Calculated properties

Formula  Symmetry  System  Method  Remark  Result  expt.
In3TeS2  C2/m  -  r2SCAN+D3(BJ)  -  density 4.924 g/cm³; mean distance to the nearest neighbour 2.582 Å; lattice constant a 6.937 Å; lattice constant b 12.05 Å; lattice constant c 8.844 Å; β of the conventional cell 102.0 °  -
CaO$_{5}$TeZn  C2/c, monoclinic  -  DFT (r2SCAN)  -  volume 13.0 Å³ per atom  -
Sc$_{3}$SrZn$_{2}$  P4/mmm, tetragonal  -  DFT (PBEsol)  -  resistivity at 300 K 76.6 μΩ cm  -
LaPdP  P63/mmc  -  hybrid DFT (HSE06)  -  formation energy -1.54 eV per atom  -
AlHPRb  P6$_{3}$mc, hexagonal  -3% (0001) biaxial strain  DFT (PBEsol)  without LO-TO splitting  highest zone-center phonon frequency 1666 cm⁻¹  -
HfO$_{6}$TiZn$_{2}$  R3, rhombohedral  -  SevenNet-l3i5+D3(BJ) (machine-learned potential)  -  volume 11.0 Å³ per atom  -
Au$_{2}$O$_{6}$ScY  P2/m, monoclinic  -  DFT (r2SCAN)  -  lowest optical phonon at the zone centre (negative if imaginary) 53.76 cm⁻¹  -
rutile TiO2  P42/mnm  -  PET-MAD-S 1.6 (machine-learned potential)  -  volume 10.4 Å³ per atom  volume 10.41 Å³/atom (diffraction)
GaO$_{4}$Ta  Cmmm, orthorhombic  -  DFT (LDA)  -  transverse speed of sound in a polycrystal 3.512 km/s; elastic Debye temperature 530.9 K  -
O$_{9}$Sr$_{3}$Ti$_{2}$Zr  P$\bar{3}$m1, trigonal  -  DFT (r2SCAN)  -  mean electron effective mass 0.64 electron masses  -
CuHfPd$_{2}$  P4/mmm, tetragonal  -  DFT (LDA)  -  density of states within about 0.2 eV of the Fermi level 0.907 states/eV per atom; mean Fermi velocity 2.592 10⁵ m/s  -
GaInNa$_{2}$Se$_{4}$  I$\bar{4}$, tetragonal  at p = 1.5 GPa  hybrid DFT (HSE06)  -  theoretical band gap 2.63 eV  -
C$_{2}$Ge$_{3}$Sn$_{3}$  R3m, rhombohedral  -  hybrid DFT (HSE06)  -  formation energy 0.47 eV per atom  -
Te$_{2}$Zr  R$\bar{3}$m, rhombohedral  -2.4% [11$\bar{2}$0] uniaxial strain  HSE06+D3(BJ)  without LO-TO splitting  highest zone-center phonon frequency 237 cm⁻¹  -
Zr2VC2N  P-3m1  -  DFT (r2SCAN)  -  formation energy -1.18 eV per atom  -
Na4ZnAs2  R-3m  -2.4% biaxial strain in the (0001) plane  hybrid DFT (HSE06)  -  theoretical smallest direct gap 1.332 eV; energy relative to the unstrained cell 5.593 meV/atom; mean in-plane stress, positive in tension -1.436 GPa  -
MgO$_{5}$SnZn$_{3}$  Imm2, orthorhombic  -  SOGGA  -  density of states within about 0.2 eV of the Fermi level 0.043 states/eV per atom  -
LaO$_{4}$W  Cmmm, orthorhombic  -  MACE-MPA-0 (machine-learned potential)  -  volume 15.0 Å³ per atom  -
Cd2Zn3S2Se3  Imm2  -0.75% uniaxial strain along [010]  DFT (PBEsol)  -  lowest optical phonon at the zone centre (negative if imaginary) 33.77 cm⁻¹  -
Ag3NbS2TeSe  Cm  +2% biaxial strain in the (001) plane, other dimensions held  HISS  -  theoretical band gap 2.29 eV  -
Au$_{4}$Ga$_{3}$Hf$_{4}$In  P$\bar{4}$3m, cubic  -  hybrid DFT (HSE06)  -  theoretical band gap 0.74 eV  -
BrCl$_{3}$PdRb$_{2}$  Amm2, orthorhombic  -  GW (G0W0 from r2SCAN)  -  theoretical band gap 4.32 eV  -
scheelite-type CaMoO$_{4}$  I4$_{1}$/a, tetragonal  +2% [001] uniaxial strain  MACE-MPA-0 (machine-learned potential)  -  volume 13.9 Å³ per atom  unstrained CaMoO4 (I41/a): volume 12.98 Å³/atom (diffraction)
As$_{4}$B$_{4}$InN  R3m, rhombohedral  +1.2% (10$\bar{1}$0) biaxial strain  DFT (LDA)  doubtful: the gap is so narrow that the bands may be crossed or inverted  theoretical smallest direct gap 0.114 eV  -